Computed values

Within r2SCAN, scandium(III) sulfide (#36) is found to have an electronic dielectric permittivity εel (r2SCAN meta-GGA) of 7.21.

Within HSE06, ZnIn₄Se₅ (#164) is found to have a calculated smallest direct band-gap energy Eg,dir of 1.39 eV and a calculated energy gap including spin-orbit interaction of 1.35 eV.

Ac3Cu3Bi4 (I-43d) was studied in HSE06, where its calculated smallest direct band-gap energy Eg,dir equals 0.66 eV.

Within derived from AMSET without the carriers' screening of phonons (r²SCAN's bands fitted to HSE06's, with spin-orbit coupling), and from the phonons' Boltzmann equation (r²SCAN+rVV10), Se₂S (#5) (temperature: 300) is found to have a peak n-type ZT at 900 K with the lattice thermal conductivity scaled from 300 K of 1.08.

CaHf₄TiCo₄PtSb₆ (#156) (temperature: 300) was studied in Boltzmann equation in PET-MAD, on a structure that the potential relaxed and DFT didn't, where its MLIP-BTE ⟨κ_lat⟩ at 300 K equals 5.22 W/mK, its κL along the highest-κL direction (BTE, MLIP, 300 K) equals 6.63 W/mK, its MLIP-BTE phonon thermal conductivity at 300 K, minimised over all directions equals 2.40 W/mK, its lattice thermal conductivity anisotropy ratio κ_max/κ_min at 300 K (BTE, machine-learned potential) equals 2.77, its average isotopically pure lattice thermal conductivity at 300 K (BTE, machine-learning potential) equals 5.25 W/mK and its MLIP-predicted mean relative line width of the phonon modes at 300 K from the Peierls-Boltzmann equation equals 0.67 %.

Lu₂ScGa₃O₉ (#185) (temperature: 300) was studied in Boltzmann equation in r²SCAN, where its directionally averaged lattice contribution to the thermal conductivity at 300 K (DFT, r2SCAN) equals 12.3 W/mK, its lattice thermal conductivity along the least conductive direction at 300 K (BTE, r2SCAN) equals 11.32 W/mK, its ratio of largest to smallest principal lattice thermal conductivity at 300 K from the phonon Boltzmann equation at the r²SCAN level equals 1.26, its mean relative spectral width of the phonon modes at 300 K from Boltzmann transport theory at the r²SCAN level equals 1.78 % and its relative coherence contribution to the lattice thermal conductivity at 300 K (BTE, r2SCAN) equals 4.20 %.

Experiment gives Bi2Ti2O7 (Fd-3m) a static permittivity of 104. Within r²SCANh, Bi2Ti2O7 (Ima2) is found to have an εs of 68.1.

Within HSE06, HgCd₃GeTe₆ (#4) is found to have a calculated smallest direct band-gap energy Eg,dir of 1.33 eV, a calculated energy gap including spin-orbit interaction of 1.05 eV, a volumetric mass density of 5.89 g/cm³ and a decomposition energy (negative if stable) of 21 meV per atom.

Within DD-r²SCANH with spin-orbit coupling, Ba2HfS4 (I4/mmm) is found to have a calculated energy band gap of 2.04 eV.

Within r2SCAN, TaNbMoSi₆ (#10) is found to have a volume of 14.1 Å³/atom.

Within PBEsol, ScAlSi (Cmcm) is found to have a volume of 17.0 Å³/atom.

Within HSE06, Cd2ZnAs6 (F222) is found to have a calculated smallest direct band-gap energy Eg,dir of 1.49 eV.

Within r²SCAN+rVV10, KCu₂Se₂(001) surface (#139) is found to have a workfunction of 2.02 eV.

Within r2SCAN, K₂Ba₂ZrSb₂Te₂ (#14) is found to have an enthalpy of formation of -1.18 eV atom⁻¹.

Measurements on WTe2 (1T', 6-layer polytype) find a band gap of 0.06 eV (quantum spin Hall monolayer on bilayer graphene/6H-SiC, scanning tunneling spectroscopy). Within HSE06, 2H-tungsten ditelluride is found to have a calculated energy band gap of 1.27 eV.

Within r2SCAN, CdAl₃Sb₄(100) surface (#121) is found to have a surface energy σ of 0.46 J/m2.

Within r²SCAN+rVV10, Ba2CdAsP (Cmc21) is found to have a lattice thermal conductivity along the most conductive direction at 300 K (BTE, r2SCAN) of 2.42 W/mK.

Within Boltzmann equation in r²SCAN+U, β-FeB₄O₇ (remark: without scattering by spins) is found to have a κL,max/κL,min at 300 K from the r²SCAN+U phonon BTE of 1.36, a smallest principal value of the lattice thermal conductivity tensor at 300 K from the Boltzmann transport equation with r²SCAN+U of 9.49 W/mK and a κl,avg at T = 300 K from r²SCAN+U of 10.9 W/mK.

Within a learned potential, on a structure that the potential relaxed and DFT didn't, Ba₄In₂Se₅ (#166) is found to have a mean atomic volume of the structure optimised with a machine-learned potential and not with DFT of 33.45 Å³/atom, an energy of formation ΔEf from a machine-learned interatomic potential at the geometry optimized with that potential rather than DFT of -1.817 eV atom⁻¹ and an energy relative to competing phases from a machine-learning potential, on a geometry optimized with the potential but not with DFT of 48 meV per atom.

RhBe₂ (#139) was studied in r2SCAN, where its volume equals 9.9 Å³/atom.

Mg₂Hg₂Te₃I₂ (#119) was studied in rev-vdW-DF2, where its net magnetization equals 0.00 μ_B/atom.

Within DD-RSH-CAM with spin-orbit coupling, NaZnAsS4 (I-4) is found to have an offset of the lowest direct gap above the band gap calculated with DD-RSH-CAM of 0.25 eV.

Within r2SCAN, Na₂CaCrRe₂B₉P₁₅(110) surface (#8) (non-spin-polarized) (remark: may be polar) is found to have a surface energy σ of 1.82 J/m2.

Ba₂Mg₄BiSb₃ (#164) was studied in r2SCAN, where its volume equals 33.0 Å³/atom.

Within r²SCAN+D4, antimony nitride (#62) is found to have a volume of 19.1 Å³/atom.

Within r²SCAN+rVV10, Ca₂(O₂)F₂(111) surface (#11) is found to have a surface energy σ of 0.87 J/m2.

Tl₈Al₆Si₆O₂₄ClF (#195) was studied in HSE06, where its calculated smallest direct band-gap energy Eg,dir equals 4.72 eV.

LuAgZn₂Te₄ (#160) was studied in r²SCAN+rVV10, where its B0 equals 51 GPa.

When BN (P63/mmc) is measured, the Young's modulus is 84 GPa (hexagonal, ceramic, hot-pressed, parallel direction). When BN (zincblende, F-43m) is measured, the shear modulus is 399 GPa (single crystal, Brillouin scattering). boron nitride (#194) was studied in r2SCAN, where its shear modulus equals 90 GPa and its Young's modulus E equals 219 GPa.

Within r2SCAN, BaPbSi (Pmn21) is found to have a volumetric mass density of 6.00 g/cm³, a decomposition energy (negative if stable) of 48 meV per atom and an E_coh per atom of 3.68 eV atom⁻¹.

RuTeSe (#198) was studied in Meep, on r²SCAN+rVV10 with the gap of HSE06, where its wire-grid polarizer extinction ratio at 365 nm equals 50.6 dB and its optical transmission through the wire-grid polarizer (WGP) at 365 nm equals 52 %.

Within PBEsol, the (211) surface of Rh2Te (Fm-3m) is found to have a surface energy σ of 0.96 J/m2.